Calculations on TaN [P-62m] with rev-vdW-DF2 yield a volume of 11.3 Å^3/atom. Experimentally, it has a volume of 11.34 Å³/atom (diffraction).